At the rev-vdW-DF2 level, B$_3$GaN$_2$Sb$_2$ (space group Imm2) shows an atomic volume of 16.7 Å³ per atom.
At the r2SCAN level, chalcopyrite magnesium germanium diarsenide shows an atomic volume of 24.6 Å³ per atom.
According to rev-vdW-DF2, AgSbSn (space group Pmc2$_1$) (remark: doubtful: it includes the strain energy of another functional's geometry) has a heat of formation of 0.05 eV per atom.
According to EV93, BrCl$_2$Cs$_3$I$_3$K$_3$ (space group Cm) has a computed band gap E$_g$ of 4.52 eV.
According to BEEF-vdW, CdZnTe2 (space group R3m) has an atomic volume of 33.7 Å³ per atom.
According to mTASK, ScTaO$_4$ (scandium orthotantalate) (space group P2$_1$/c) has a directionally averaged hole effective mass (harmonic mean) of 2.541 m_0.
According to PBEsol, YTiIr2 (space group P4/mmm) has a heat of formation of -0.79 eV per atom.
At the HSE06 level, HfNb2O4 (space group I41/amd) (on the lattice of HfV2O4) shows a near-Fermi-level density of states (DOS, window half-width ≈ 0.4 eV) of 0.225 states/eV per atom.
According to PET-OMat-S (machine-learned potential), CoPtW$_2$ (space group Pmm2) has a compression modulus of 261 GPa.
At the r2SCAN+SOC level, RuTi$_5$ (space group Cmmm) (+1% uniaxial strain along [100]) shows a near-Fermi-level density of states (DOS, window half-width ≈ 0.2 eV) of 1.118 states/eV per atom, a strain energy of 0.913 meV/atom and a σ (uniaxial, tension positive) of 1.819 GPa.
At the r2SCAN level, CuGdOSe (space group P4/nmm) (+2.25% uniaxial strain along [100]) shows a lowest zone-centre optic mode frequency (negative when imaginary) of 50.46 cm-1.
At the PET-OMAD-S (machine-learned potential) level, CaIn2GaAl (space group I-4m2) shows a lowest zone-centre optic mode frequency (negative when imaginary) of -59.14 cm-1.
At the r2SCAN level, C$_7$Sn (space group P$\bar{4}$3m) shows a computed band gap E$_g$ of 1.61 eV.
According to HSE06, AgBa$_2$ (space group I4/mmm) (remark: doubtful: it includes the strain energy of another functional's geometry) has a heat of formation of -0.16 eV per atom.
At the PET-OMAD-S+D3(BJ) (machine-learned potential) level, Mg2SSe (space group I-42d) (-3% biaxial strain in the (001) plane, other dimensions held) shows a strain energy of 15.89 meV/atom and an average in-plane stress (σ$_{xx}$ + σ$_{yy}$)/2 (tensile > 0) of -3.839 GPa.
According to rev-vdW-DF2, Hf3TeSe5 (space group P31m) (remark: without LO-TO splitting) has a maximum zone-center phonon frequency (no LO-TO splitting) of 213 cm-1.
According to PBEsol, Ti2N2O (space group I4/mmm) has a heat of formation of -2.03 eV per atom.
At the PET-OMat-S (machine-learned potential) level, Al$_2$WZn (space group I$\bar{4}$m2) (remark: without LO-TO splitting) shows a maximum zone-center phonon frequency (no LO-TO splitting) of 339 cm-1.
At the sX-LDA level, wurtzite MgTe (space group P63mc) (at 4 GPa) shows a computed direct band gap of 3.503 eV. When MgTe (β, wurtzite, P63mc) at ambient pressure is measured, the band gap is 3.49 eV (direct).
According to PBEsol, EuNi$_2$Si$_2$ (space group I4/mmm) has an atomic volume of 15.1 Å³ per atom.
According to HSE06, CoTe$_5$ (space group P2/m) (at 2 GPa) has a lowest zone-centre optic mode frequency (negative when imaginary) of -44.65 cm-1.
At the PBEsol level, Sc$_2$ZnZr (space group P4/mmm) shows a (ρλ)_avg over directions of 13.23 10⁻¹⁶ Ω m², a resistivity–mean free path product in the basal plane of 11.74 10⁻¹⁶ Ω m², a (ρλ)_c of 17.76 10⁻¹⁶ Ω m², a Poisson's ratio from the Hill-averaged bulk and shear moduli of 0.268, a longitudinal acoustic velocity (polycrystalline average) of 5.183 km/s and a transverse acoustic velocity v$_T$ in polycrystalline form of 2.920 km/s.
According to HSE06, ZrTe (zirconium monotelluride) (space group P4/nmm) has an atomic volume of 25.3 Å³ per atom. Measurements on ZrTe (P-6m2) find a volume of 23.68 Å³/atom (diffraction).
According to r2SCAN+D4, BrCsF$_2$ (space group Pnnm) (at 4 GPa) has a mean high-frequency relative permittivity of 2.718 and a zero-frequency electronic refractive index (directional average) of 1.649.
At the r2SCAN level, CdAs$_2$ (cadmium diarsenide) (space group I4$_1$22) (-2.25% uniaxial strain along [110], other dimensions held) shows a computed band gap E$_g$ of 0.58 eV. Measurements on unstrained CdAs2 (I4122) find a band gap of 1.0 eV (approximate value, crystalline).
According to PBEsol, Mg$_3$S$_2$Se$_4$Sn$_3$ (space group P$\bar{3}$m1) has an elastic modulus C$_{33}$ of 108.5 GPa, an elastic modulus C$_{44}$ of 41.23 GPa, a Poisson's ratio from the Hill-averaged bulk and shear moduli of 0.298, a longitudinal acoustic velocity (polycrystalline average) of 4.417 km/s, a transverse acoustic velocity v$_T$ in polycrystalline form of 2.368 km/s and a Debye temperature (elastic) of 279.8 K.
At the r2SCAN level, B2NP (space group P-4m2) (at 4 GPa) shows a lowest zone-centre optic mode frequency (negative when imaginary) of 427.5 cm-1, a lattice thermal conductivity (κ$_{xx}$ + κ$_{yy}$ + κ$_{zz}$)/3 at room temperature of 117.8 W/m·K, a phonon thermal conductivity κ$_{ph}$ in the plane normal to c at room temperature of 118.5 W/m·K, a κ$_L$ along the c axis at room temperature of 116.5 W/m·K and a mean phonon thermal conductivity κ$_{ph}$ at room temperature, excluding phonon-isotope scattering of 125.8 W/m·K.
According to PBEsol, Mg$_3$Nb$_2$O$_8$ (space group R$\bar{3}$m) has a compression modulus of 116 GPa.
At the r2SCAN+D3(BJ) level, ordered Rb$_{0.5}$Li$_{0.5}$Cl (space group P4/nmm) shows an ε$_s$ of 6.3.
According to rVV10, Cu$_3$Nb (space group Pm$\bar{3}$m) (remark: without LO-TO splitting) has a maximum zone-center phonon frequency (no LO-TO splitting) of 189 cm-1.
At the PBEsol level, Au$_3$BaSi (space group I4mm) shows a near-Fermi-level density of states (DOS, window half-width ≈ 0.2 eV) of 0.400 states/eV per atom, a directionally averaged bare plasma frequency of 4.080 eV, a Drude ħω_p (ab-plane component) of 4.034 eV, a c-axis unscreened plasma energy of 4.169 eV, a (ρλ)_avg over directions of 18.17 10⁻¹⁶ Ω m² and a resistivity–mean free path product in the basal plane of 17.97 10⁻¹⁶ Ω m².
According to PET-MAD-S 1.6 (machine-learned potential), AsFLaRh (space group P4/nmm) has a lowest zone-centre optic mode frequency (negative when imaginary) of 80.26 cm-1.